Q: What does LDA give for Li₂CaZrO₄ (space group P-3m1)?
A: The formation enthalpy is -2.98 eV/atom.

Q: What does LDA give for ordered Mg₀.₅Hg₀.₅S (space group R3m)?
A: The formation enthalpy is -0.85 eV/atom.

Task: estimate the r2SCAN+D3(BJ) result for Sn₃S₂Se₄ (space group P-3m1) (P-3m1-type order, 33% pairs of dissimilar atoms).
Answer: calculated band gap 0.89 eV

Task: estimate the MACE-MPA-0 (machine-learned potential) result for ordered Si₀.₅Ge₀.₅ (space group Pmma) (+2.4% biaxial strain in (100), no Poisson relaxation) (remark: without LO-TO splitting).
Answer: highest Γ-point phonon frequency 386 cm⁻¹
Experiment gives Si0.5Ge0.5 (diamond-type random alloy, Fd-3m) a highest zone-centre phonon of 490 cm⁻¹ (film, 300 K, Raman scattering).

Task: estimate the GGA-PBE result for wurtzite magnesium telluride (-0.75% isotropic strain within the (0001) plane) (remark: without LO-TO splitting).
Answer: highest Γ-point phonon frequency 259 cm⁻¹

Task: estimate the vdW-DF result for Zr₂N₂O (space group I4/mmm).
Answer: average volume per atom 18.5 Å3/atom

Task: estimate the GGA-PBE result for LiVBr₄ (space group I4₁md) (remark: doubtful: it includes the strain energy of another functional's geometry).
Answer: formation enthalpy -1.12 eV/atom

Task: estimate the r²SCAN result for InSc₅N₆ (space group Cm).
Answer: hole effective mass (harmonic mean over directions) 0.457 m₀

Q: What does GGA-PBE give for ScIn3N4 (space group Pm-3m) (-1.2% uniaxial strain along [111])?
A: The lowest optical phonon frequency at Γ (imaginary shown as negative) is 115.5 cm⁻¹.

Q: What does GGA-PBE give for gamma-silicon nitride (space group Fd-3m)?
A: The formation enthalpy is -0.95 eV/atom.
In experiments on it, the formation enthalpy is -776 kJ/mol (powder, oxide melt drop solution calorimetry).

Task: estimate the GGA-PBEsol result for cubic lanthanum aluminate (space group Pm-3m).
Answer: calculated smallest direct gap 3.525 eV
In experiments on LaAlO3 (perovskite, R-3c), the band gap is 5.6 eV.

Task: estimate the GGA-PBEsol result for MoGeSi (space group I4mm) (+2% isotropic strain within the (001) plane).
Answer: average volume per atom 14.5 Å3/atom